Compound & Space group & Case & experimental value & Method & Result \\
\hline
α-caesium chloride & - & - & - & MS2 & energy relative to the rocksalt structure 16.56 meV/atom \\
WMoS2Se2 & - & two-dimensional (2D) nanosheet, in-plane strain: -0.8%, biaxial & - & hybrid DFT (HSE06) & ionization potential 5.83 eV \\
zinc blende indium monophosphide & No. 216 & - & band gap 1.35 eV (cubic (-43m)) & PBE0 & theoretical band gap 1.81 eV \\
Mn2HgGe & No. 47 & - & - & DFT-PBE & energy of formation 0.21 eV per atom \\
BaGa2H2 & No. 164 & -1.5% uniaxial deformation along [0001] & unstrained BaGa2H2 (P-3m1): a = 4.529, c = 4.899 Å & DFT (r2SCAN) & lattice constant a 4.524 Å; lattice constant c 4.882 Å; density 5.350 g/cm³; mean distance to the nearest neighbour 1.874 Å; shortest distance from Ba to its first shell of neighbours 2.683 Å; longest distance from Ba to its first shell of neighbours 2.683 Å \\
BeZnO2 & No. 156 & biaxial ε_∥ = -0.75%, (0001) plane & - & PET-MAD-S 1.6 (machine-learned potential) & energy relative to the unstrained cell 0.906 meV/atom; mean in-plane stress, positive in tension -2.132 GPa \\
Sc2Sb2SeS2Te3 & - & two-dimensional (2D) nanosheet & - & HSEsol & theoretical band gap 1.19 eV \\
Ti2MoCN2 & P-3m1 & +1.6% uniaxial strain along [1-100] & - & WC & density of states within about 0.4 eV of the Fermi level 0.411 states/eV per atom \\
Ta2Ir3Pt3B2 & No. 99 & - & - & DFT-PBEsol & density of states within about 0.2 eV of the Fermi level 0.365 states/eV per atom \\
HfMoS2Te2 & No. 156 & - & - & rev-vdW-DF2 & volume 23.3 Å³ per atom \\
YAl3O6 & No. 146 & +2.4% uniaxial deformation along [0001] & - & HSE06@PBE & theoretical smallest direct gap 7.071 eV \\
ordered Mg0.125Zn0.875O & No. 6 & - & - & r2SCAN+D3(BJ) & hole mass (harmonic mean over directions) 0.662 m_e \\
YMoSe3 & P3m1 & +3.6% biaxial strain in the (0001) plane & - & DFT (r2SCAN) & density of states within about 0.2 eV of the Fermi level 0.311 states/eV per atom; spin polarisation near the Fermi level -21.37 %; largest spin moment on one atom 1.889 μB \\
ordered AgGa1.75Al0.25 & No. 38 & - & - & DFT-PBEsol & density of states within about 0.4 eV of the Fermi level 0.322 states/eV per atom \\
InAlCuO4 & No. 160 & - & - & DFT-PBE & density of states within about 0.2 eV of the Fermi level 0.395 states/eV per atom; spin polarisation near the Fermi level -84.42 %; largest spin moment on one atom 0.615 μB \\
LiNbSe3 & R-3c & at 1 GPa & - & DFT (r2SCAN) & volume 22.3 Å³ per atom \\